DFT results

compound & space group & case & theory & atomic volume [Å^3/atom] & expt. \\
\hline
TiWN & P31m & - & GGA-PBE & 12 & - \\
TlGaTe$_2$ & I4/mcm & uniaxial strain ε = -1.5% along [001] & MACE-MPA-0 (machine-learned potential) & 32 & unstrained TlGaTe2 (I4/mcm): volume = 30.48 Å³/atom (diffraction) \\
GaAlN$_2$ & P3m1 & - & PET-OMAD-S (machine-learned potential) & 11 & - \\
TiPt$_2$CoSi$_4$ & Pm & uniaxial strain ε = +0.75% along [010] & MACE-MPA-0 (machine-learned potential) & 14 & - \\
Sn$_4$S$_7$Se & Cm & uniaxial strain ε = +1% along [001] & PET-OMat-S+D3(BJ) (machine-learned potential) & 23 & - \\
TaPb$_2$CGe$_2$ & P3m1 & pressurized to 1.5 GPa & PET-MAD-S 1.6 (machine-learned potential) & 22 & - \\
GaAlPN & Pmm2 & - & PET-OMat-S (machine-learned potential) & 15 & - \\
FeMnO$_3$ & R$\bar{3}$ & - & GGA-PBE & 10 & - \\
cubic perovskite KSnI$_3$ & Pm$\bar{3}$m & pressurized to 6 GPa & r²SCAN & 39 & - \\
ThCu2Ge2 & P4/nmm & - & PET-MAD-S 1.6 (machine-learned potential) & 17 & - \\
MgZn$_2$S$_3$ & Pmn2$_1$ & - & GGA-PBEsol & 20 & - \\
NiCuSn$_8$ & C222 & - & r²SCAN & 23 & - \\